Computed values

At the DFT-r2SCAN level, B7 Mg1 (Imma) shows an elastic tensor component C11 of 530 GPa, an elastic tensor component C12 of 37.1 GPa, an elastic tensor component C13 of 89.4 GPa, an elastic tensor component C22 of 413 GPa, an elastic tensor component C23 of 44.8 GPa and an elastic tensor component C33 of 442 GPa.
According to r2SCAN+rVV10, Bi1 In1 Sn2 (I4/mmm) has a Drude plasma frequency of 8.90 eV, an rms band velocity at the Fermi level of 12.9 ×10⁵ m/s, a ρ·λ of 8.36 ×10⁻¹⁶ Ω m², a lowest plasma frequency ωp of 8.57 eV, a maximum plasma frequency of 9.06 eV and a ρλ product along the best axis of 8.23 ×10⁻¹⁶ Ω m².
When Na3ScF6 (P21/c) is measured, the bulk modulus is 46 GPa (single crystal, high-pressure single-crystal X-ray diffraction). According to DFT-r2SCAN, monoclinic Na₃ScF₆ has an incompressibility of 49 GPa.
At the r2SCAN shifted to the HSE06 gap level, Ag1 Cu1 In10 S16 (P4̄m2) shows a n(0) of 2.59, an ε_inf of 6.71, an index of refraction n for 589 nm light of 2.79, a Δn (long-wavelength limit) of 0.000, a Δn at 589 nm of 0.001 and an energy at which direct absorption first reaches 1 per micrometre of 2.16 eV.
At the r2SCAN with spin–orbit coupling level, Al1 Mo1 O7 V1 (Pnma) shows a magnitude of the valence-band spin splitting of 0.00 meV, a VB spin-splitting coefficient α of 0.00 eV Å, a conduction-band spin splitting of 0.00 meV and a spin-splitting coefficient αCB of 0.00 eV Å.
According to r2SCAN+rVV10, C6H6Au2N4Sn (C2/c) has an incompressibility of 18 GPa.
At the DFT-r2SCAN level, Ni10 Sc1 Sr1 (Pmmm) shows a saturation magnetization of 0.33 T and a spin polarization at EF of -61 %.
At the DFT-r2SCAN level, Cu2 Ga1 Pd1 (P4/mmm) shows a shear modulus of elasticity of 43.9 GPa, a tensile modulus of 121 GPa, a ν of 0.37, a crystallographic density Dx of 9.68 g/cm3, a bulk modulus of elasticity of 160 GPa and an AU of 2.3.
When Mg2TiO4 (cubic, Fd-3m) is measured, the refractive index is 1.959 (at 589 nm). At the r2SCAN shifted to the HSE06 gap level, ordered inverse spinel Mg₂TiO₄ shows a n(0) of 1.92, an ε_inf of 3.70, an index of refraction n for 589 nm light of 1.97, a Δn (long-wavelength limit) of 0.003, a Δn at 589 nm of 0.003 and a reciprocal dispersive power of 31.
According to DFT-r2SCAN, Ag1 Ca6 Zn2 (Immm) has a ρλ along the worst axis of 32.9 ×10⁻¹⁶ Ω m² and a transport spin polarization of 6 %.
According to r2SCAN+rVV10, La5S6 (C2/m) (remark: metallic, and in good metals electrons carry most of the heat) has a bulk/shear modulus ratio of 1.94, a longitudinal wave speed cL of 4.80 km s⁻¹, a transverse elastic wave velocity vt of 2.65 km s⁻¹, a mean acoustic wave velocity of 2.96 km s⁻¹, a Debye characteristic temperature of 292 K and a κph,min of 0.62 W/(m·K).
According to DFT-r2SCAN, Ba3 In1 O9 Rh2 (P6₃/mmc) has a volume per atom of 14.1 Å3/atom.
At the DFT-r2SCAN level, Rh5 Ru1 (Cmmm) shows a Ru 4d electron count per atom (filled states) of 7.1, a centroid of the occupied Ru 4d PDOS (EF = 0) of -3.13 eV, a Rh 4d electron count per atom (filled states) of 8.1 and a centroid of the occupied Rh 4d PDOS (EF = 0) of -3.20 eV.
According to DFT-r2SCAN, Ir2 La3 Si3 (Cmcm) has a volume-specific absorption cross-section σ_abs/V of a small sphere in H₂O (400–700 nm) of 16 μm²/μm³ and a volume-specific absorption cross-section σ_abs/V of a small sphere in H₂O (700–1350 nm) of 6.6 μm²/μm³.
According to DFT-r2SCAN, Al3 Ge1 La2 (P6̄m2) has a Drude plasma frequency of 3.73 eV, an rms band velocity at the Fermi level of 5.65 ×10⁵ m/s, a ρ·λ of 20.8 ×10⁻¹⁶ Ω m², a lowest plasma frequency ωp of 3.20 eV, a maximum plasma frequency of 3.97 eV and a ρλ product along the best axis of 18.7 ×10⁻¹⁶ Ω m².
At the r2SCAN+U level, Ag1 F4 Fe1 (Pmna) shows an energy separation to the next valence band of the same spin of 0.05 eV.